## LaCoGe3 in I4mm
r2SCANh results
mean atomic volume: 18.4 Å³/atom
lab value: volume 18.67 Å³/atom (diffraction)

## Ba2In2Se5 in Pbca
PBE+D3 results
unit-cell parameter a: 12.236 angstrom
cell parameter along the b axis: 13.621 angstrom
unit-cell parameter c: 13.133 angstrom
lab value: a = 12.225, b = 13.657, c = 13.182 Å (diffraction, on the paper's own axes)